Calculated properties

| compound | space group | system | method | remark | result | expt. |
|---|---|---|---|---|---|---|
| Na | R3̄m, no. 166 | - | GGA-PBEsol | - | atomic volume 36.3 Å³ per atom | Na (Im-3m): volume 39.49 Å³/atom (293 K, diffraction) |
| MgCu2-type HfMo₂ | - | niobium substitutional on hafnium, 1/8 substitution | GGA-PBEsol | - | substitutional energy 0.66 eV | - |
| Ge₂HfO₈Zr | I4̄, no. 82 | aluminum substitutional on germanium (site 2 of 2), 1/4 substitution | GGA-PBE | - | calculated widest band gap in the vicinity of the Fermi level 3.873 eV; calculated HOMO-LUMO energy gap ΔE_HL 0.000 eV | - |
| (100) monoclinic P₂W surface | - | thickness t = 7.4 Å | GGA-PBEsol | - | work function 4.74 eV | - |
| PdNiGeSi | Pmn21 | Al substituting for Ge, 1 in 8 | r2SCAN meta-GGA | doubtful: it includes the strain energy of another functional's geometry | substitutional energy -0.69 eV | - |
| CdTe | - | - | GGA-PBEsol | - | atomic volume 34.2 Å³ per atom | volume 34.01 Å³/atom (diffraction) |
| Cl₂Cu₂P₂W | - | niobium substitutional on tungsten in a sheet, 1/4 substitution | GGA-PBE | doubtful | electron affinity 4.22 eV | - |
| MgTa2O6 | Pmn21 | (110) surface, 8.9 Å film | GGA-PBEsol | - | electron affinity 5.26 eV | - |